Computed values

With HSE06 hybrid DFT, we obtain for AlAsIn4N4 (space group No. 160) (+2.4% [0001] uniaxial strain, lateral dimensions fixed) a calculated band gap of 0.00 eV.

Calculations on MnFeCo3Ni2Pd (space group C2/c) with DFT (PBEsol) yield a calculated band gap of 0.00 eV.

Calculations on CNPt4Zr4 (space group No. 12) (fixed Hf4Zr4CN cell) with HSE12s yield a calculated band gap of 0.00 eV.

Calculations on PbSn2HgSe4 (space group Cmmm) with DFT (PBEsol) yield a calculated band gap of 0.00 eV.

With DFT (PBEsol), we obtain for SmAg2Ge2 (space group I4/mmm) (-2% biaxial strain in the (001) plane) a calculated band gap of 0.00 eV.

Calculations on Mg6TiS8 (space group Fm-3m) with HSE06 hybrid DFT yield a calculated band gap of 2.27 eV.

With r2SCAN-L, we obtain for BiGa2AlN4 (bismuth gallium aluminum nitride) (space group No. 40) a calculated band gap of 0.50 eV.

With vdW-DF3-opt2, we obtain for BiGeTa (space group No. 129) a calculated band gap of 0.00 eV.

Calculations on ordered Ga0.5Al1.5NP (space group No. 156) (under biaxial strain of +1.5% in the (11-20) plane, other dimensions fixed) with OFR2 yield a calculated band gap of 0.00 eV.

Calculations on PbRuO3 (lead ruthenium oxide) (space group No. 11) (external pressure of 2 GPa) with HSE06+D3 yield a calculated band gap of 1.04 eV.

With r2SCAN meta-GGA, we obtain for K4Te3Se (space group Pm) a calculated band gap of 1.00 eV.

With rev-vdW-DF2, we obtain for ordered Ta0.75Nb0.25Ru (space group No. 139) (-1.6% uniaxial deformation along [110]) a calculated band gap of 0.00 eV.

Calculations on C5H10N2Se2 (space group No. 15) (fixed C5H10N2S2 cell) with r2SCANh yield a calculated band gap of 3.61 eV.

With r2SCAN+D3(BJ), we obtain for Mo3Se6TaTe2 (space group No. 8) a calculated band gap of 0.00 eV.

With HISS, we obtain for the Cr-Ga compound CrGa3 (space group No. 139) (fixed CrAl3 cell) a calculated band gap of 0.00 eV.

With HSE06 hybrid DFT, we obtain for Nb2Mn3Pt (space group P63/mmc) a calculated band gap of 0.00 eV.

With BEEF-vdW, we obtain for Ga2AlP2As (space group I4/mmm) a calculated band gap of 0.00 eV.

With HSE06 hybrid DFT, we obtain for Y4BiSb3 (yttrium bismuth antimonide) (space group No. 65) (external pressure of 2 GPa) a calculated band gap of 0.00 eV.

With HSE06 hybrid DFT, we obtain for 4H-metallic silver (+1% uniaxial deformation along [11-20]) a calculated band gap of 0.00 eV. Experimentally, unstrained Ag (Fm-3m) has a band gap of 0 eV (a metal, no gap).

With optPBE-vdW, we obtain for ordered PbS0.25Te0.75 (space group No. 123) (+2% [001] uniaxial strain, lateral dimensions fixed) a calculated band gap of 0.35 eV.

Calculations on Pt3S4Se6V2 (space group No. 156) (+0.75% biaxial strain parallel to (0001)) with r2SCAN+D3(BJ) yield a calculated band gap of 0.00 eV.

Calculations on the Mo-Al compound MoAl (space group No. 51) with HSE06 hybrid DFT yield a calculated band gap of 0.00 eV.

With DFT (PBEsol), we obtain for the Al-Cr-Rh-Ga compound AlCrRh4Ga2 (space group No. 123) (external pressure of 3 GPa) a calculated band gap of 0.00 eV.

Calculations on TaMo6 (space group I4/mmm) with HSE06 hybrid DFT yield a calculated band gap of 0.00 eV.

With r2SCAN+SOC, we obtain for Ba2IrO4 (space group I4/mmm) (+1% biaxial strain in the (001) plane) a calculated band gap of 0.00 eV. Experiment gives Ba2IrO4 (I4/mmm) a band gap of 0.11 eV (film, 295 K, optical absorption edge).

With r2SCAN meta-GGA, we obtain for Ba4Zn2PNAs2 (space group Pm) (-1.5% biaxial strain in the (001) plane, other dimensions held) a calculated band gap of 0.69 eV.

Calculations on FK3S (space group No. 221) with HSE06@PBE yield a calculated band gap of 3.49 eV.

With r2SCAN+SOC, we obtain for Hf4Ta4Ti7Mn (space group P-43m) (on the lattice of Hf4Ta4MnRu7) a calculated band gap of 0.00 eV.

With rVV10, we obtain for the Co-Ni-Cu-Sn compound CoNi2CuSn4 (space group No. 156) a calculated band gap of 0.00 eV.

Calculations on Ta2VSnSe8 (tantalum vanadium tin selenide) (space group No. 156) (-3% [11-20] uniaxial strain, lateral dimensions fixed) with HSE06 hybrid DFT yield a calculated band gap of 0.00 eV.

Calculations on ordered SrS0.2Se0.8 (space group No. 71) (fixed Ba5SSe4 cell) with HSE06 hybrid DFT yield a calculated band gap of 3.22 eV.

With HSE06 hybrid DFT, we obtain for Tl2RhF6 (space group Fm-3m) (-3% uniaxial strain along [110]) (remark: doubtful: the cells may differ in a second way, such as a distortion that only some of them made, so their differences needn't come from the stated change) a calculated band gap of 1.41 eV.